DFT results

Q: What does DFT-PBEsol give for Rb₂SnBr₆ (rubidium hexabromostannate) (space group #87)?
A: The calculated VBM–CBM gap is 1.3 eV.

Task: estimate the hybrid DFT (HSE06) result for YAlO₃ (yttrium orthoaluminate) (space group #74) (-1% uniaxial strain along [100]).
Answer: calculated VBM–CBM gap 6.0 eV

Task: estimate the DFT (r2SCAN) result for ordered Sc₀.₂₅In₀.₅Al₀.₂₅N (space group #38) (at 8 GPa).
Answer: calculated VBM–CBM gap 1.8 eV

Q: What does DFT-PBEsol give for Zr₂Si (dizirconium silicide) (space group #140) (+1.6% biaxial strain in the (001) plane)?
A: The calculated VBM–CBM gap is 0.0 eV.
When unstrained Zr2Si (tetragonal, I4/mcm) is measured, the band gap is 0 eV (metallic, no gap).

Q: What does QSGW give for Na₂H₂ClF₃ (space group #6)?
A: The calculated VBM–CBM gap is 9.9 eV.

Q: What does HISS+SOC give for WMo2S2Se4 (space group Cm) (+2.4% uniaxial strain along [010])?
A: The calculated VBM–CBM gap is 1.3 eV.

Q: What does HSE12s give for MgNi₂Cu₃ (space group #191)?
A: The calculated VBM–CBM gap is 0.0 eV.

Task: estimate the hybrid DFT (HSE06) result for NbSi₃C₃Sn (space group #6).
Answer: calculated VBM–CBM gap 0.0 eV

Task: estimate the HSEsol+SOC result for LaWN₂ (space group #123).
Answer: calculated VBM–CBM gap 0.0 eV

Q: What does hybrid DFT (HSE06) give for LaCu₂InO₄ (space group #164) (+1.5% biaxial strain in the (0001) plane)?
A: The calculated VBM–CBM gap is 1.5 eV.

Task: estimate the r2SCAN+rVV10 result for Mg2Zn2S3Te (space group Amm2).
Answer: calculated VBM–CBM gap 1.5 eV

Task: estimate the MS-B86bl result for TiRh₄ (space group #139).
Answer: calculated VBM–CBM gap 0.0 eV

Task: estimate the hybrid DFT (HSE06) result for TiMo2Pt (space group F-43m).
Answer: calculated VBM–CBM gap 0.0 eV

Q: What does hybrid DFT (HSE06) give for Hf₆NiPt (space group #200)?
A: The calculated VBM–CBM gap is 0.0 eV.

Task: estimate the hybrid DFT (HSE06) result for alpha-beryllium oxide.
Answer: calculated VBM–CBM gap 9.5 eV
As measured, BeO (P63mc) has a band gap of 10.6 eV (wurtzite).

Q: What does TPSS give for CdSiSb₂ (space group #122)?
A: The calculated VBM–CBM gap is 0.2 eV.